Calculated properties

## PtAg4 (Immm)
DFT (PBEsol) results
cell volume per atom: 16.2 Å3/atom

## NaBiTi2O6 (R3), -0.8% uniaxial strain along [0001]
DFT (r2SCAN) results
lowest zone-center optical phonon frequency (negative if imaginary): 92.65 cm^-1
average high-frequency dielectric constant: 5.974
mean long-wavelength refractive index: 2.444
extraordinary minus ordinary refractive index: -0.212
experiment: NaBiTi2O6 (alloy, R3c): refractive index 2.321 (film, transmission fringes)

## rhombohedral InGaCuO4 (R3m, #160)
PBE+D3(BJ) results
magnetic moment per atom: 0.14 μB/atom

## cubic perovskite CsCaCl3 (Pm-3m, #221), -3% equibiaxial strain in (110)
PET-MAD-S 1.6+D3(BJ) (machine-learned potential) results
cell volume per atom: 29.8 Å3/atom

## orthorhombic MgGeO2 (Cmc21, #36)
revPBE results
remark: doubtful: it includes the strain energy of another functional's geometry
formation energy per atom: -1.55 eV per atom

## tetragonal Au2ZnSnS4 (I-42m, #121)
WC results
cell volume per atom: 22.6 Å3/atom

## trigonal SnSi5C3Ge3 (P3m1, #156)
revPBE results
average DOS within approximately ±0.4 eV of the Fermi level: 0.277 states/eV per atom

## tetragonal Mg4CuSe5 (I4/mmm, #139)
SevenNet-0 (machine-learned potential) results
single-crystal elastic constant C44: 27.05 GPa
polycrystalline Poisson's ratio ν (Hill average): 0.297
aggregate compressional wave velocity VP: 4.669 km s⁻¹
transverse sound velocity vt of the polycrystalline aggregate: 2.507 km s⁻¹
elastic Debye temperature θD: 305.2 K

## rhombohedral PbSnCl6 (R3, #146)
PBE+D3 results
reciprocal of the direction-averaged inverse hole effective mass: 2.289 mₑ
VRH shear modulus G: 4.81 GPa
VRH-averaged elastic modulus E: 12.81 GPa
single-crystal elastic constant C11: 21.44 GPa
single-crystal elastic constant C12: 13.56 GPa

## HfVO4 (P-421m), +1% biaxial strain in the (001) plane
DFT (PBE) results
theoretical E_gap: 0.00 eV

## CdSnO2 (P4/nmm), at 1 GPa
PBE+D3(BJ) results
cell volume per atom: 15.8 Å3/atom

## 1T-SnSSe, external pressure of 1 GPa
PBE+D3(BJ) results
remark: doubtful
average high-frequency dielectric constant: 10.99